monoclinic Ga5InHg2Sr2 [C2, No. 5] / HSE06 / average volume per atom 23.6 Å³/atom
S [C2/m] / LDA / average volume per atom 19.8 Å³/atom; vs experiment: S (Fddd): volume = 25.32 Å³/atom (diffraction)
tetragonal Ga2Se2Te [I41md, No. 109], +1% biaxial strain in the (100) plane / MS2 / harmonic mean of the directional hole effective masses 0.491 m_e / E(ε) − E(0) 0.822 meV per atom / half-trace of the in-plane stress tensor (compression negative) 0.534 GPa
monoclinic tin niobate (SnNb2O6) [C2/c, No. 15] / r²SCAN / unit cell dimension a 17.17 Å / cell parameter along the b axis 4.890 Å / c-axis length 5.585 Å / ρ_calc 5.674 g/cc / angle β between the conventional lattice vectors a and c 91.39 degrees; vs experiment: SnNb2O6 (C2/c): a = 17.12 Å (film, 20 nm, X-ray diffraction, on the paper's own axes)